Calculated properties

We ran HSE06 hybrid DFT on CsNbB2O6 (Pmn21, No. 31) and found that its cell length a is 7.561 Å, its b-axis lattice constant is 4.028 Å and its c-axis length is 9.782 Å. Experiment gives it a = 7.527, b = 3.988, c = 9.717 Å (diffraction, on the paper's own axes). We ran r2SCAN+rVV10 on cobalt triantimonide (Im-3, No. 204) and found that its theoretical electronic band gap is 0.48 eV. Experimentally, CoSb3 (Im-3) has a band gap of 0.03 eV (skutterudite, ultraviolet photoemission spectroscopy). When cesium vanadium trioxide (Pbcm, No. 57) is calculated with HSEsol, the theoretical direct band gap is 4.88 eV. We ran AM05 on MnPd (Pm-3m) (remark: in its own antiferromagnetic order) and found that its magnetic moment is 0.00 Bohr magnetons per atom.